Calculated properties

Task: estimate the GGA-PBEsol result for Zn5S2Se3 (Imm2) (+1.2% uniaxial strain along [010]).
Answer: calculated min. direct gap 1.433 eV
Experiment gives ZnS0.4Se0.6 (alloy, F-43m) a band gap of 2.83 eV (film, optical transmittance).